Computed values

FeGe2 (I4/mcm), +1.6% biaxial strain parallel to (110) by HSEsol -> volume 14.7 Å³/atom
KTaAs2 (I-42d), +0.8% biaxial strain parallel to (001) by DFT (r2SCAN) -> volume 33.8 Å³/atom
TiTaCr4 (F-43m), +2% biaxial strain in the (110) plane by DFT-PBEsol -> volume 13.5 Å³/atom
K2NaCuF6 (Fm-3m) by DFT-PBEsol -> volume 13.9 Å³/atom
PtGe2 (Pnnm), +3.6% axial strain in the [001] direction by HSE12 -> volume 17.7 Å³/atom [experiment: unstrained PtGe2 (Pnnm): volume 17.39 Å³/atom (diffraction)]
Hf3ZrB4 (Cm) by DFT-PBEsol -> volume 12.8 Å³/atom
Cs4K2Rb2Se3S (Fmm2) by hybrid DFT (HSE06) -> volume 44.9 Å³/atom
TaW5Mo2 (I4/mmm) by DFT (LDA) -> volume 15.5 Å³/atom
PbSn (R-3m), -3% uniaxial strain along [1-100] by hybrid DFT (HSE06) -> volume 38.0 Å³/atom
BaSr3CaO5 (Cm) by HSEsol+SOC -> volume 16.8 Å³/atom
CdHg2Zn2Se5 (I-4m2), +2% biaxial strain in the (001) plane by PET-OMat-S (machine-learned potential) -> volume 28.0 Å³/atom
In3GaP2Sb2 (Cm) by DFT (LDA) -> volume 27.6 Å³/atom
Nb3Ru6MnFe2 (Immm) by hybrid DFT (HSE06) -> volume 14.6 Å³/atom
Sr2Ag3In (Cm) by DFT (r2SCAN) -> volume 26.6 Å³/atom
Pb5HgSe3Te3 (P3m1) by PBEsol0 -> volume 29.6 Å³/atom
HfNbGaC (P-3m1) by MS-PBEl -> volume 15.2 Å³/atom
Sb3Al2N5 (I-4m2) by DFT (LDA) -> volume 14.4 Å³/atom
Ti2TaW5 (C2/m) by SG4 -> volume 15.9 Å³/atom
L12 TaIr3 (Pm-3m) by r2SCAN+SOC -> volume 14.8 Å³/atom [experiment: volume 14.70 Å³/atom (diffraction)]
Na2SnZrSe4 (P2/m) by SevenNet-l3i5 (machine-learned potential) -> volume 25.9 Å³/atom
MgPb2SnTe4 (P2/m) by PET-MAD-S 1.6 (machine-learned potential) -> volume 32.3 Å³/atom
Sr2IrZn (R3m) by hybrid DFT (HSE06) -> volume 33.2 Å³/atom
Ru4Al9In3 (P2/m) by DFT (r2SCAN) -> volume 18.3 Å³/atom
Ba2Ga2O5 (Imma) by MACE-MPA-0 (machine-learned potential) -> volume 15.2 Å³/atom